First-principles data

Ni5Cu3In4 (space group P2/m), Ge substituting for In (next to 3 Cu and 7 Ni), 1 in 8; r2SCAN; a: 5.255 Å; unit-cell parameter b: 4.172 Å; cell parameter along the c axis: 7.501 Å; mean dopant–neighbour distance over the 10 closest atoms: 2.517 Å; lattice volume change on a per-atom basis: -1.385 %
rhombohedral YFeGe2 (space group No. 166), (11-20) facet, 8.0 Å thick film; r2SCAN (remark: not the ground state); total magnetic moment per atom: 0.63 μB/atom
monoclinic Sc2Zr3C4 (space group No. 12); LDA; near-Fermi-level density of states (DOS, window half-width ≈ 0.4 eV): 0.404 states/eV per atom
Nb2WMoC4 (space group P3m1), (11-20) surface, 7.4 Å film; PBEsol; vacuum work function: 4.04 eV
3R-copper(I) gallium oxide, zirconium on the copper site, x_Zr = 14.3%; HSE06; calculated width of the largest electronic gap close to E_F: 0.975 eV; calculated ε(lowest unoccupied) − ε(highest occupied): 0.201 eV; net spin magnetization integrated over the cell: 3 μ_B [experiment: undoped CuGaO2 (R-3m): band gap 2.55 eV (powder, optical absorption)]
tetragonal Ce2NiGa10 (space group No. 139); BEEF-vdW (remark: doubtful); spin polarisation near the Fermi level: 62.75 %
hexagonal Sc2InN (space group No. 194), (10-10) facet, 11.2 Å thick film; PBEsol; surface energy γ: 1.77 J/m²
tetragonal Mn2PtGe (space group No. 123), silicon on the germanium site, 1 out of 8; PBEsol; substitution energy E_sub: -0.60 eV
RuCoNi (space group Pmm2), (010) surface, 12.5 Å film; vdW-DF-cx; near-Fermi-level density of states (DOS, window half-width ≈ 0.2 eV): 1.436 states/eV per atom; spin polarisation near the Fermi level: -27.77 %; maximum site-projected spin moment: 1.594 μ_B
tetragonal Y5PtZn4 (space group No. 123); HSEsol; near-Fermi-level density of states (DOS, window half-width ≈ 0.2 eV): 0.593 states/eV per atom
tetragonal LiSr2AgO4 (space group No. 123), neutral silver vacancy, 32-atom supercell; PBE0; calculated ε(lowest unoccupied) − ε(highest occupied): 1.789 eV; net spin magnetization integrated over the cell: 3 μ_B; maximum site-projected spin moment: 0.667 μ_B
monoclinic BePbZn6S8 (space group No. 8), neutral sulfur vacancy (site 3 of 8), 32-atom supercell; r2SCAN; maximum host-atom displacement: 0.721 Å
AgBiSBr2 (space group Cmcm), neutral Bi-on-Ag antisite, 30-atom cell, from the pure elements; rVV10 (remark: doubtful); defect formation enthalpy ΔH_f: 0.98 eV
rhombohedral CoNiCu2 (space group No. 166), (11-20) facet, 6.2 Å thick film; r2SCAN; vacuum work function: 4.48 eV
orthorhombic Mo2Si3C5 (space group No. 44), (010) facet, 7.6 Å thick film; MS1 (remark: doubtful: it includes the strain energy of another functional's geometry); surface energy γ: 1.39 J/m²
tetragonal barium aluminum sulfide (space group No. 97), (100) facet, 15.3 Å thick film; HSEsol+SOC; calculated VBM–CBM gap: 4.45 eV [experiment: bulk BaAl2S4 (cubic, Pa-3): band gap 4.1 eV]
Nb2CSSe, sheet; HSE06; near-Fermi-level density of states (DOS, window half-width ≈ 0.4 eV): 0.227 states/eV per atom
trigonal MgPbSnS3 (space group No. 156), aluminum on the tin site (site 1 of 2), 1 out of 8; HSE06; substitution energy E_sub: -0.81 eV
Zn3Cd5SeTe7 (space group Pmm2); PBEsol; enthalpy of formation: -0.40 eV atom⁻¹
TiRh3 (space group Pm-3m), In substituting for Ti, 1 in 8; r2SCAN+SOC; substitution energy E_sub: 1.90 eV
monoclinic PdTa2Te6 (space group No. 12), neutral tellurium vacancy (site 1 of 3), 27-atom supercell; r2SCAN+rVV10; average outward breathing displacement of the defect's nearest neighbours: 0.122 Å; maximum host-atom displacement: 0.268 Å
tetragonal Au3Ag2 (space group No. 139); PBEsol; near-Fermi-level density of states (DOS, window half-width ≈ 0.4 eV): 0.243 states/eV per atom
tetragonal RhPd2In4 (space group No. 139), neutral indium antisite on the rhodium site, 28-atom supercell; r2SCAN; near-Fermi-level density of states (DOS, window half-width ≈ 0.4 eV): 0.382 states/eV per atom
tetragonal ScCoIn5 (space group No. 123); HSE06; near-Fermi-level density of states (DOS, window half-width ≈ 0.4 eV): 0.305 states/eV per atom